Simulation summary

formula  space group  system  method  remark  result  experiment
4H-Cu (10-10)  -  6.7 Å thick film  rSCAN  doubtful: the k-mesh, or the interpolation on it, may be too coarse  density of states within about 0.2 eV of the Fermi level 0.364 states/eV per atom  -
Mo2SBr2  Cmcm, no. 63  substitutional tellurium impurity at the bromine site (2-fold site), 1 out of 12  LDA  doubtful: the moment doesn't fit the electron count, so bands are partly filled on this k-mesh  theoretical widest gap near the Fermi level 0.732 eV; theoretical gap between filled and empty levels 0.000 eV  undoped Mo2SBr2 (Cmcm): band gap = 1.64 eV (292 K, scanning tunnelling spectroscopy)